Calculated properties

[DFT-LDA] (001) LiBeAs surface (P4/nmm), 18.2 Å slab: ionisation energy = 3.37 eV
[DFT-LDA] As2Se3 (R-3m), sheet, 1 layer: ionisation energy = 5.61 eV
[r2SCAN+D3(BJ)] (001) BaSeS3 surface (P2_1/m), 13.6 Å slab: ionisation energy = 5.13 eV
[DFT (PBEsol)] (010) PbHfS3 surface (Pnma), 7.6 Å slab: ionisation energy = 6.37 eV
[DFT (PBE)] (10-10) hexagonal zinc monosulfide surface, 9.8 Å slab: ionisation energy = 5.94 eV [lab value: ZnS (phase not stated): ionisation energy = 7.5 eV (photothreshold)]
[r2SCAN meta-GGA] (001) B-ditantalum pentoxide surface, 10.7 Å slab: ionisation energy = 8.72 eV
[PBEsol+D3(BJ)] (11-20) CuGaOS surface (P3m1), 3.5 Å slab: ionisation energy = 5.22 eV
[DFT (PBE)] (110) chalcopyrite copper thiogallate surface, 7.5 Å slab: ionisation energy = 5.33 eV
[DFT (PBE)] (110) BaSrF2Cl2 surface (Imma), 4.3 Å slab: ionisation energy = 7.47 eV
[DFT (PBE)] germanium(II) telluride (GeTe), film, in (11-20) orientation,, around 13 Å in thickness: ionisation energy = 4.78 eV
[DFT (PBE)] GeTiO3, two-dimensional structure: ionisation energy = 5.66 eV
[HSE06@PBE] (010) Ga3P2As surface (Imm2), 11.7 Å slab: ionisation energy = 5.51 eV
[DFT (PBE)] (11-20) MgZnSSe surface (P3m1), 8.1 Å slab: ionisation energy = 6.11 eV
[rVV10] aluminium nitride (AlN), two-dimensional structure: ionisation energy = 5.39 eV
[DFT (PBEsol)] YN (Fm-3m), (001) surface, 12.1 Å film: ionisation energy = 3.22 eV
[DFT (PBEsol)] (100) β-lithium metagallate surface, 8.1 Å slab: ionisation energy = 5.75 eV
[WC] (0001) GaAlO3 surface (R-3), 13.4 Å slab: ionisation energy = 6.67 eV
[r2SCANh+D4] (10-10) wurtzite zinc monoxide surface (P6_3mc), 5.7 Å slab: ionisation energy = 6.58 eV [lab value: ionisation energy = 7.82 eV ((10-10) face)]
[DFT-LDA] (010) Cd3HgTe4 surface (Cm), 11.5 Å slab: ionisation energy = 5.38 eV
[PBE+D3(BJ)] WSSe (Cm), sheet, 1 layer (remark: doubtful): ionisation energy = 5.46 eV
[r2SCAN meta-GGA] (11-20) Ga2In3As5 surface (R3m), 6.3 Å slab: ionisation energy = 5.19 eV
[DFT-LDA] (110) Ca3BN3 surface (P4/mmm), 7.6 Å slab: ionisation energy = 3.25 eV
[LAK] silicon(IV) oxide (SiO2) (Pna2_1), (100) surface plane, 10.3 Å slab: ionisation energy = 7.27 eV [lab value: SiO2 (amorphous): ionisation energy = 9.4 eV]
[r2SCAN meta-GGA] strontium gallium tantalate (Sr2GaTaO6) (I4/m), (100) surface plane, 5.5 Å slab: ionisation energy = 5.11 eV